Simulation summary

Q: What does r2SCAN+D3(BJ) give for hexagonal WMo$_2$Se$_6$ (space group P$\bar{6}$m2, #187) (+3% biaxial strain in the (0001) plane, other dimensions held)?
A: The theoretical smallest direct gap is 1.091 eV.

Task: estimate the HSE06 hybrid DFT result for monoclinic Sr$_2$GeO$_2$S$_2$ (space group C2/m, #12) (on the lattice of Sr2SnO2S2).
Answer: theoretical smallest direct gap 3.064 eV

Task: estimate the DFT (PBEsol) result for tetragonal ordered Mg$_{0.5}$Cd$_{0.5}$S (space group P4/mmm, #123) (at 3 GPa) (remark: doubtful: the gap is so narrow that the bands may be crossed or inverted).
Answer: theoretical smallest direct gap 1.528 eV

Q: What does PBE0 give for BeSnPAs (space group Cc)?
A: The theoretical smallest direct gap is 2.174 eV.

Q: What does TASK give for trigonal BaSnV$_2$O$_8$ (space group P$\bar{3}$m1, #164)?
A: The theoretical smallest direct gap is 4.138 eV.

Task: estimate the DFT (PBEsol) result for tetragonal Sr$_4$Zr$_3$O$_{10}$ (space group I4/mmm, #139) (+3% uniaxial strain along [100], other dimensions held).
Answer: theoretical smallest direct gap 3.309 eV

Task: estimate the HSE06 hybrid DFT result for orthorhombic CdSnMg$_2$O$_4$ (space group Pmm2, #25).
Answer: theoretical smallest direct gap 2.171 eV

Q: What does HSEsol give for rhombohedral Zn$_2$Sc$_3$AlO$_8$ (space group R$\bar{3}$m, #166) (on the lattice of Zn2Ga3AlO8)?
A: The theoretical smallest direct gap is 5.438 eV.

Task: estimate the PBEsol+SOC result for cubic Cs$_2$ThCl$_6$ (space group Fm$\bar{3}$m, #225).
Answer: theoretical smallest direct gap 4.780 eV

Q: What does mBJ give for orthorhombic C$_8$O$_4$Te$_2$ (space group Pnnm, #58) (+1% biaxial strain in the (001) plane)?
A: The theoretical smallest direct gap is 1.684 eV.

Task: estimate the PBEsol+D3(BJ) result for orthorhombic SiS$_2$.
Answer: theoretical smallest direct gap 3.268 eV

Task: estimate the HSE06 hybrid DFT result for trigonal MgSnH$_6$ (space group P312, #149).
Answer: theoretical smallest direct gap 2.014 eV, shear modulus (VRH average) 25.56 GPa, isotropic Young's modulus in the Voigt–Reuss–Hill (VRH) scheme 60.88 GPa, elastic constant C$_{11}$ 58.12 GPa, elastic constant C$_{12}$ 17.44 GPa and elastic constant C$_{13}$ 16.47 GPa

Q: What does evGW0@r2SCAN give for monoclinic Ti$_3$Si$_2$GeN$_8$ (space group Cm, #8) (at 10 GPa)?
A: The theoretical smallest direct gap is 2.308 eV.

Task: estimate the DD-r2SCANH result for monoclinic Al$_2$Si$_2$O$_7$ (space group P2$_1$/c, #14).
Answer: theoretical smallest direct gap 9.215 eV

Q: What does HSE06+D3 give for TiZr3S4Se4 (space group P3m1) (+1% uniaxial strain along [1-100], other dimensions held)?
A: The theoretical smallest direct gap is 1.065 eV, the energy relative to the unstrained structure is 0.797 meV per atom and the uniaxial normal stress (compression negative) is 1.239 GPa.

Task: estimate the HSE06 hybrid DFT result for monoclinic Ga$_2$BNP$_2$ (space group Cm, #8).
Answer: theoretical smallest direct gap 1.496 eV

Task: estimate the r2SCAN+rVV10 result for rhombohedral ordered Cd$_{0.2}$Hg$_{0.4}$Zn$_{0.4}$Se (space group R3m, #160).
Answer: theoretical smallest direct gap 0.180 eV

Task: estimate the r2SCAN0 result for rhombohedral In$_6$GaN$_7$ (space group R3, #146).
Answer: theoretical smallest direct gap 1.671 eV

Task: estimate the evGW@r2SCAN result for trigonal CsK$_2$Cl$_3$ (space group P$\bar{3}$m1, #164).
Answer: theoretical smallest direct gap 8.965 eV

Task: estimate the B1WC result for triclinic SnSeTe (space group P1, #1).
Answer: theoretical smallest direct gap 0.827 eV

Q: What does r2SCAN+rVV10 give for trigonal ScGe$_2$SbTe$_5$ (space group P3m1, #156) (-1% biaxial strain in the (0001) plane)?
A: The theoretical smallest direct gap is 0.405 eV.

Task: estimate the DFT-LDA result for cubic SrHfO3 (space group Pm-3m) (started as Pmmm).
Answer: theoretical smallest direct gap 3.945 eV
Measurements on SrHfO3 (Pnma) find a band gap of 6.1 eV (film, spectroscopic ellipsometry).

Q: What does HSE06+D3(BJ) give for rhombohedral ScAsSeTe$_2$ (space group R$\bar{3}$m, #166) (on the lattice of ScSbSeTe2)?
A: The theoretical smallest direct gap is 1.055 eV.

Task: estimate the DD-RSH-CAM result for SrCu2O2 (space group I41/amd) (+1.5% biaxial strain in the (110) plane).
Answer: theoretical smallest direct gap 4.011 eV
When unstrained SrCu2O2 (tetragonal, I41/amd) is measured, the optical gap is 3.3 eV (direct, approximate).